First-principles data

With TM, we obtain for Ruddlesden-Popper barium orthostannate [I4/mmm] (+1.6% biaxial strain in the (001) plane, other dimensions held) a calculated minimum direct band gap of 3.002 eV.
Calculations on ordered Mg0.5Zn0.25Cd0.25Te [Pm] (+1.2% biaxial strain in the (001) plane) with SCAN yield a calculated minimum direct band gap of 1.784 eV.
Calculations on ordered In0.25Al0.75As0.5Sb0.5 [R3m] with DD-PBE0 yield a calculated minimum direct band gap of 0.909 eV.
With HISS, we obtain for ordered NaIn0.5Ga0.5H2 [Amm2] a calculated minimum direct band gap of 1.724 eV.
With evGW0@PBEsol, we obtain for alpha-molybdenum ditelluride a calculated minimum direct band gap of 1.397 eV. As measured, MoTe2 (P63/mmc) has a smallest direct gap of 1.03 eV (room-temperature photoluminescence).
With DFT-HSE06, we obtain for SrHfNiAs2 [I-4m2] (on the lattice of SrTiNiAs2) (remark: doubtful) a calculated minimum direct band gap of 0.540 eV.
Calculations on ottemannite tin sesquisulfide [Pnma] with DFT-HSE06 yield a calculated minimum direct band gap of 1.331 eV.
With DFT-r2SCAN, we obtain for Ga2In5P3As4 [R3m] a calculated minimum direct band gap of 0.294 eV.
With DD-RSH-CAM, we obtain for manganese metasilicate (MnSiO3) [R-3] (on the lattice of MnGeO3) a calculated minimum direct band gap of 6.333 eV and a largest atomic spin magnetic moment of 4.501 μ_B.
With TASK, we obtain for CuAl2AsTe2 [I-4m2] a calculated minimum direct band gap of 1.675 eV.
With B3LYP+SOC, we obtain for Hf2SnS3Se3 [P3m1] (+3% biaxial strain in the (0001) plane) a calculated minimum direct band gap of 1.739 eV.
With DFT-HSE06, we obtain for Sn2PbSrO6 [R3] a calculated minimum direct band gap of 3.892 eV.